Calculations on monoclinic Rb₂AsSnH in P2₁/m, monoclinic with evGW0@PBEsol yield a calculated smallest direct gap of 1.361 eV.
Calculations on cubic Ta₃Ru in Pm3̄n, cubic with LAK yield a calculated energy band gap of 0.00 eV.
Calculations on tetragonal CO₂ in P4₂/mnm, tetragonal with MACE-MPA-0+D3(BJ) (machine-learned potential) (remark: doubtful: it relaxed to a cell whose proportions differ from the given one's by over 8%) yield a bulk modulus B_0 of 8 GPa. In experiments on CO2 (I, Pa-3), the bulk modulus is 6 GPa (high-pressure phase, zero-pressure value).
With EAM (force field), we obtain for CsCl-type CoAl a v_L (polycrystal) of 5.613 km s⁻¹, a polycrystalline transverse sound velocity of 2.358 km s⁻¹ and a Debye characteristic temperature from elastic data of 337.0 K. When it is measured, the Debye temperature is 630 K (calorimetric, adiabatic low-temperature calorimetry).
With EAM (force field), we obtain for monoclinic Ni₅Co₂Ag₄ in Cm, monoclinic a VRH shear modulus G of 34.03 GPa, a Young's modulus (Voigt–Reuss–Hill average) of 93.75 GPa, a ν (Hill average) of 0.377, a v_L (polycrystal) of 4.301 km s⁻¹, a polycrystalline transverse sound velocity of 1.909 km s⁻¹ and a Debye characteristic temperature from elastic data of 268.5 K.
With PBEsol, we obtain for Na2CoF2Cl2 in C2/m (spins parallel) a total magnetic moment per atom of 0.43 μB/atom.
Calculations on cubic Mn₃Ga in Fm3̄m, cubic with LAK (remark: not the ground state) yield a total magnetic moment per atom of 2.76 μB/atom. As measured, Mn3Ga (cubic D0_3, Fm-3m) has a saturation moment per atom of 0.133 μB (film, 300 K, on V-buffered MgO, possible atomic disorder).
Calculations on monoclinic CdZnSSe in P2/m, monoclinic with SOGGA11 yield a mean density of states in a window of roughly ±0.2 eV centred on E_F of 0.197 states/eV per atom.
With DSH, we obtain for orthorhombic RbHg₂InTe₄ in I222, orthorhombic a calculated smallest direct gap of 2.305 eV.
Calculations on CdMgO2 in I-42d with r2SCAN yield a density of 5.041 g/cm^3, an average nearest-neighbor distance ⟨d_NN⟩ of 2.028 Å, an a-axis lattice constant of 4.866 Å, a c lattice constant of 9.388 Å and a mean Mg-site bond distance (CN = 4) of 1.967 Å.
Calculations on MgZn5S5Se in P3m1 with LDA yield a conduction-band effective mass of 0.15 m₀.
Calculations on rhombohedral HgMg₄Se₂Te₃ in R3m, rhombohedral (uniaxially strained by +0.8% along [112̄0]) with PBEsol yield a hole effective mass m_h* harmonically averaged over directions of 0.235 m₀, an E(ε) − E(0) of 0.223 meV/atom and a stress along the uniaxial loading direction (positive for tension) of 0.296 GPa.
Calculations on triclinic C₈H₆N₂O₂S₄ in P1̄, triclinic (at 1.5 gigapascals) with BEEF-vdW yield a conduction-band effective mass of 0.83 m₀.
With MACE-MPA-0 (machine-learned potential), we obtain for rhombohedral CaCu₂Al in R3̄m, rhombohedral (remark: without LO-TO splitting) a highest-frequency Γ mode without LO–TO splitting of 327 cm⁻¹.
With WC, we obtain for Nb2PtAg3 in Pmm2 (remark: doubtful: it includes the strain energy of another functional's geometry) a formation energy of -0.01 eV atom⁻¹.
Calculations on trigonal Ga₇AlTe₂Se₆ in P3m1, trigonal (at 4 gigapascals) with mBEEF yield a calculated energy band gap of 0.89 eV.